compound	space group	case	method	remark	computed direct band gap [eV]	experiment
In2ZnO4	Pnma, #62	-1.2% uniaxial deformation along [100]	LDA	-	0.765	-
La4PdZnO8	C2/m	-	HSE06	-	2.986	-
SiO2	P41212, #92	at p = 5 GPa	r²SCAN	-	6.492	SiO2 (P42/mnm) at ambient pressure: optical gap = 8.75 eV (single crystal, 290 K, optical absorption threshold)
MgZn7S6Se2	P3m1	+1.5% biaxial strain in the (0001) plane	HSE06	-	2.754	-
SnTiCaSrO6	Pmmm, #47	-	HSE06	-	4.612	-
GeSi2O6	C2, #5	biaxially strained by +1% in the (001) plane, cell otherwise fixed	GGA-PBEsol	-	4.830	-
Ge2SiN4	Cc, #9	at p = 16 GPa	HSE06@PBE	-	4.951	-
ordered AlSb0.75As0.25	Amm2, #38	(001)-plane biaxial strain: -0.8%	HSE06	-	1.025	-
ordered Mg0.5Zn0.5Cl2	Cmmm, #65	-	HSE06@PBE	-	4.707	-
ordered K0.5Li0.5O	P63/mmc, #194	-	HSE06@PBE	-	4.785	-
Al2InP3	Pmm2, #25	(010)-plane biaxial strain: -3.6%	MS2	-	1.209	-
Ru4GeSi3	R3	+3% biaxial strain in the (0001) plane	HSE06	doubtful	0.687	-